First-principles data

## Ge1 Mg2 O6 Si1 [P2_1/c], neutral Si vacancy, cell size N_atoms = 40
HSE results
computed largest gap near EF: 4.032 eV
computed energy of the lowest unoccupied state relative to the highest occupied state: 0.963 eV
total spin magnetic moment of the cell: 4 μ_B
highest spin magnetic moment among all atomic sites: 0.653 μ_B

## γ-InSe [R3m]
HSE06+D3(BJ) results
computed largest gap near EF: 1.139 eV
computed energy of the lowest unoccupied state relative to the highest occupied state: 1.139 eV
observed: band gap 1.26 eV (γ, single crystal, 300 K, direct)

## Ca3 Ge1 S4 [Pmm2]
B3PW91 results
computed largest gap near EF: 2.073 eV
computed energy of the lowest unoccupied state relative to the highest occupied state: 2.073 eV

## Cs2 H2 Pd1 [Pnnm], neutral H vacancy, cell size N_atoms = 30
mBEEF results
computed largest gap near EF: 0.864 eV
computed energy of the lowest unoccupied state relative to the highest occupied state: 0.864 eV

## Cd2 Pb1 Te3 [Pmn2_1], neutral Cd on the Te site (next to 1 Cd and 3 Pb), cell size N_atoms = 24
DD-RSH-CAM+SOC results
computed largest gap near EF: 1.020 eV
computed energy of the lowest unoccupied state relative to the highest occupied state: 1.020 eV

## Ag2 P1 Rb1 S2 Se2 [C2]
HSE results
computed largest gap near EF: 1.884 eV
computed energy of the lowest unoccupied state relative to the highest occupied state: 1.884 eV

## Sr2ScGaO5 [Cm]
PBEsol0 results
computed largest gap near EF: 5.063 eV
computed energy of the lowest unoccupied state relative to the highest occupied state: 5.063 eV

## Cd2 Hg2 Se1 Te3 [Amm2]
HLE17 results
computed largest gap near EF: 0.333 eV
computed energy of the lowest unoccupied state relative to the highest occupied state: 0.333 eV

## Ca2MgS3 [P-3m1], Zn substituting for Mg, 1 in 4
HSE results
computed largest gap near EF: 3.571 eV
computed energy of the lowest unoccupied state relative to the highest occupied state: 3.571 eV

## ordered Sb2Se0.5Te2.5 [Cm], neutral Te vacancy (site 2 of 5), cell size N_atoms = 30
HSE06+D3 results
computed largest gap near EF: 0.515 eV
computed energy of the lowest unoccupied state relative to the highest occupied state: 0.515 eV

## C3 N6 Y2 [C2/m], Mn atom occupying an Y lattice site, dopant: Mn, 12.5%
HSE results
computed largest gap near EF: 1.994 eV
computed energy of the lowest unoccupied state relative to the highest occupied state: 1.334 eV
total spin magnetic moment of the cell: 4 μ_B
highest spin magnetic moment among all atomic sites: 3.792 μ_B

## Co1 Fe1 Ni1 O4 [Imma], neutral O vacancy (next to 2 Co, 1 Fe and 1 Ni), cell size N_atoms = 28
HSE results
computed largest gap near EF: 1.462 eV
computed energy of the lowest unoccupied state relative to the highest occupied state: 1.462 eV
total spin magnetic moment of the cell: 28 μ_B
highest spin magnetic moment among all atomic sites: 3.979 μ_B

## cesium hexachloroantimonate [R-3], neutral Cl vacancy, cell size N_atoms = 32
r²SCAN results
computed largest gap near EF: 1.933 eV
computed energy of the lowest unoccupied state relative to the highest occupied state: 0.713 eV

## Hf2 Pt1 S4 Se2 [P3m1], neutral Se on the S site (site 1 of 4), cell size N_atoms = 36
MN15 results
computed largest gap near EF: 2.442 eV
computed energy of the lowest unoccupied state relative to the highest occupied state: 2.442 eV

## InWO4F [C2/m], S substituting for O (site 1 of 3), 1 in 16
MGGAC results
computed largest gap near EF: 3.826 eV
computed energy of the lowest unoccupied state relative to the highest occupied state: 3.826 eV

## SrCaHgP2 [Cmc21], neutral Ca-on-Sr antisite, 30-atom cell
HSE results
computed largest gap near EF: 1.163 eV
computed energy of the lowest unoccupied state relative to the highest occupied state: 1.163 eV

## Ba2 O6 Ti1 Zr1 [P4mm]
HSE results
computed largest gap near EF: 3.937 eV
computed energy of the lowest unoccupied state relative to the highest occupied state: 3.937 eV
observed: Ba2 O6 Ti1 Zr1 (alloy, Pm-3m): band gap 3.3 eV (diffuse reflectance)

## As5 Ga2 In5 P2 [Cm], Cd atom occupying an In lattice site (site 1 of 5), 1 out of 20
mBEEF results
computed largest gap near EF: 0.230 eV
computed energy of the lowest unoccupied state relative to the highest occupied state: 0.000 eV

## rhombohedral double perovskite Ba2BiTaO6, Sn atom occupying a Ta lattice site, 1 out of 4
GGA-PBEsol results
remark: doubtful
computed largest gap near EF: 1.964 eV
observed: Ba2BiTaO6 (R-3): band gap 3.2 eV (film, 40 nm, optical absorption)

## Al1 In1 N3 Y1 [P2_1], Ti atom occupying an Y lattice site, 1 out of 6
GGA-PBEsol results
computed largest gap near EF: 1.922 eV
computed energy of the lowest unoccupied state relative to the highest occupied state: 0.000 eV

## ceria (CeO2)
r²SCAN results
computed largest gap near EF: 2.197 eV
computed energy of the lowest unoccupied state relative to the highest occupied state: 2.197 eV
observed: band gap 3.2 eV (fluorite, single crystal, UV-visible absorption)

## hexagonal yttrium indium oxide [P6_3cm], Nb atom occupying an In lattice site, 1 out of 6
B1WC results
computed largest gap near EF: 1.983 eV
computed energy of the lowest unoccupied state relative to the highest occupied state: 1.407 eV
observed: undoped YInO3 (P63cm): band gap 3.8 eV (powder, diffuse reflectance edge)

## wurtsalt ZnZrN2 [P3m1], P atom occupying a N lattice site (6-fold site), 1 out of 18
GW (G₀W₀@HSE06) results
computed largest gap near EF: 2.793 eV
computed energy of the lowest unoccupied state relative to the highest occupied state: 2.793 eV

## KP2BiS6 [P21], neutral P vacancy (site 2 of 2), 40-atom cell
r²SCAN results
remark: doubtful
computed largest gap near EF: 1.022 eV
observed: KP2BiS6 (P21): optical gap 2.3 eV (give or take 0.1, at room temperature, by diffuse reflectance, on a powder)

## β-tellurium trioxide, W atom occupying a Te lattice site, 1 out of 8
SG4 results
computed largest gap near EF: 1.578 eV
computed energy of the lowest unoccupied state relative to the highest occupied state: 1.578 eV
observed: undoped TeO3 (VF3-type rhombohedral (phase I, beta-TeO3), R-3c): band gap 3.25 eV (powder)

## chalcopyrite zinc germanium phosphide
HSE results
computed largest gap near EF: 1.898 eV
computed energy of the lowest unoccupied state relative to the highest occupied state: 1.898 eV
observed: band gap 2.2 eV

## Ga2S2Te [I41md], Bi substituting for S, 1 in 16
PBE0 results
computed largest gap near EF: 1.585 eV
computed energy of the lowest unoccupied state relative to the highest occupied state: 1.383 eV
total spin magnetic moment of the cell: 1 μ_B
highest spin magnetic moment among all atomic sites: 0.160 μ_B

## Al1 Ga3 Mg2 O8 [C2/m]
HSE results
computed largest gap near EF: 4.909 eV
computed energy of the lowest unoccupied state relative to the highest occupied state: 4.909 eV

## tetragonal strontium hafnate [I4/mcm], In atom occupying a Hf lattice site, 1 out of 6
GGA-PBEsol results
computed largest gap near EF: 4.436 eV
computed energy of the lowest unoccupied state relative to the highest occupied state: 0.000 eV
observed: undoped SrHfO3 (cubic perovskite, Pm-3m): band gap 6.1 eV

## Cd5ZnS2Se4 [Cm]
HSE results
computed largest gap near EF: 1.760 eV
computed energy of the lowest unoccupied state relative to the highest occupied state: 1.760 eV

## wurtzite gallium arsenide, Hf atom occupying a Ga lattice site, dopant: Hf, 6.25%
HSE results
remark: doubtful: the moment doesn't fit the electron count, so bands are partly filled on this k-mesh
computed largest gap near EF: 1.426 eV
computed energy of the lowest unoccupied state relative to the highest occupied state: 0.000 eV
total spin magnetic moment of the cell: 0.750 μ_B
highest spin magnetic moment among all atomic sites: 0.223 μ_B
observed: undoped GaAs (phase not stated): band gap 1.4 eV (cesiated surface)

## Al2 In1 N6 Sc3 [Cm]
HSEsol results
computed largest gap near EF: 2.379 eV
computed energy of the lowest unoccupied state relative to the highest occupied state: 2.379 eV